Calculated properties

[AM05] SrCaRu2Pb4O12 (space group P-1, #2) (remark: doubtful: it includes the strain energy of another functional's geometry): energy of mixing from SrRuPb2O6 and CaRuPb2O6 in the P21/c structure = 6.932 meV/atom
[mTASK] Cs2RuCl2Br4 (space group I4/mmm, #139), neutral H in an interstitial position (H_i), 36-atom supercell: density of states within about 0.4 eV of the Fermi level = 0.246 states/eV per atom, spin polarisation near the Fermi level = -99.33 %, net spin moment of the cell = 7 μB, largest spin moment on one atom = 1.671 μB
[r²SCAN] Y3MnAlS7 (space group P6_3, #173), substitutional P impurity at the S site (P_S) (site 3 of 3), on 1 of 14 sublattice sites (remark: not the ground state): net spin moment of the cell = 9 μB, largest spin moment on one atom = 4.159 μB
[HSEsol] Mg2ScZn(1 1 0) surface (space group P4mm, #99), 4.4 Å thick: density of states within about 0.2 eV of the Fermi level = 0.568 states/eV per atom
[HSE06] Co4Ni (space group Immm), (001) surface, 18.3 Å film (remark: doubtful: it includes the strain energy of another functional's geometry): surface energy = 2.30 J/m2
[GFN1-xTB (tight binding)] W3SnS7Se (space group P3m1, #156), substitutional As impurity at the S site (As_S) (site 7 of 7), on 1 of 21 sublattice sites (remark: doubtful: it relaxed to a cell whose proportions differ from the given one's by over 8%): density of states within about 0.4 eV of the Fermi level = 0.181 states/eV per atom
[LDA] Sr2CoPtO6(1 0 0) surface (space group I4/m, #87), 7.9 Å thick: work function = 5.33 eV
[optB88-vdW] TaWMoSe6 (space group Cm, #8), 2D sheet, 1 layer thick: density of states within about 0.2 eV of the Fermi level = 0.441 states/eV per atom
[HSE06] HfZrCu6 (space group Pmm2, #25): density of states within about 0.4 eV of the Fermi level = 0.406 states/eV per atom
[r²SCAN] PdCuAl2 (space group Fm-3m, #225): formation energy = -0.57 eV/atom
[PET-MAD-S 1.6 (machine-learned potential)] Sc6Bi3TeS2 (space group C2/m): volume = 23.2 Å³/atom
[DD-r²SCANH] Ba2OFAt (space group C2/m, #12): computed widest gap near the Fermi level = 5.205 eV, computed gap between filled and empty levels = 5.205 eV
[r²SCAN] ScZrRuFe (space group F-43m), Ta substituting for Zr, 1 in 8: lattice constant a = 6.343 Å, mean distance from the doped site to its 8 nearest neighbours = 2.686 Å, change in volume per atom = -0.762 %
[r²SCAN+SOC] Y3ScGe8 (space group C222, #21) (remark: doubtful: it includes the strain energy of another functional's geometry): formation energy = -0.51 eV/atom
[sX-LDA] Pt4ZnAl3(1 0 0) surface (space group I4/mmm, #139), 10.0 Å thick (remark: doubtful: it includes the strain energy of another functional's geometry): surface energy = 1.44 J/m2
[MACE-MPA-0 (machine-learned potential)] La3Se4 (space group I-43d), Zr substituting for La, 1 in 12: substitution energy = 2.78 eV
[r²SCAN] YSc4Hf (space group Amm2, #38), substitutional Ta impurity at the Y site (Ta_Y), on 1 of 6 sublattice sites: lattice constant a = 5.190 Å, lattice constant b = 3.312 Å, lattice constant c = 17.43 Å, mean distance from the doped site to its 12 nearest neighbours = 3.225 Å, change in volume per atom = -2.222 %
[r²SCAN+D3(BJ)-ATM] Cu4O3 (space group I41/amd): density of states within about 0.4 eV of the Fermi level = 0.171 states/eV per atom, spin polarisation near the Fermi level = -8.32 %, largest spin moment on one atom = 0.624 μB; vs experiment: ordered moment = 0.46 μB (for Cu, on Cu²⁺, the only magnetic site, by neutron diffraction, on a natural single crystal)
[TM] CuHg2GaTe2S2 (space group C2, #5) (remark: doubtful: the gap is so narrow that the bands may be crossed or inverted): computed band gap = 0.05 eV
[HSE06] HfRh2Zn (space group Fm-3m, #225), substitutional Au impurity at the Rh site (Au_Rh), on 1 of 16 sublattice sites: density of states within about 0.4 eV of the Fermi level = 0.290 states/eV per atom
[mBEEF] LaCoBN (space group P4/nmm), Al substituting for B, 1 in 8 (remark: doubtful: it includes the strain energy of another functional's geometry): substitution energy = 0.90 eV
[BEEF-vdW] Mg8AuAl2(0 0 1) surface (space group Immm, #71), 21.4 Å thick: surface energy = 0.76 J/m2
[HSE06] Cd2OS(0 1 0) surface (space group Cm, #8), 3.9 Å thick: mean distance to the nearest neighbour = 2.175 Å, distance between the film's outermost nuclei = 3.585 Å, shortest distance between two atoms = 2.072 Å
[LDA] V5Co (space group Cmmm), (010) surface, 6.1 Å film (remark: doubtful: it includes the strain energy of another functional's geometry): surface energy = 3.49 J/m2
[PBEsol] La4Ag3Cu(1 1 0) surface (space group P4/mmm, #123), 13.1 Å thick (remark: doubtful): density of states within about 0.2 eV of the Fermi level = 1.047 states/eV per atom
[PBEsol] HfNb2VC4 (space group I4/mmm, #139): elastic constant C33 = 670.6 GPa, elastic constant C44 = 170.3 GPa, Poisson's ratio (Hill average) = 0.218, longitudinal speed of sound in a polycrystal = 8.024 km/s, transverse speed of sound in a polycrystal = 4.820 km/s, elastic Debye temperature = 718.0 K
[r²SCAN] TiTa2NbC4 (space group P4mm, #99): lattice constant a = 3.143 Å, lattice constant c = 8.859 Å
[HSE06] Y3ScO (space group Pm-3m, #221), neutral vacancy on the Y sublattice (V_Y), 35 atoms per supercell, pure elements as reference (remark: doubtful: it includes the strain energy of another functional's geometry): formation energy = 1.78 eV
[HSE06] Rh2Al3(10-10) surface (space group P-3m1, #164), 10.8 Å thick: work function = 4.41 eV
[r²SCAN] NiZnGa (space group Pmmm), neutral Zn interstitial, 36-atom cell: largest shift of a host atom = 1.172 Å
[OFR2] ScZrSi (space group P-62m, #189), neutral vacancy on the Zr sublattice (V_Zr), 27 atoms per supercell, pure elements as reference (remark: doubtful: it includes the strain energy of another functional's geometry): formation energy = 2.71 eV
[HSE06] Ti2NbGe2(1 0 0) surface (space group P4/mbm, #127), 6.8 Å thick: density of states within about 0.2 eV of the Fermi level = 0.553 states/eV per atom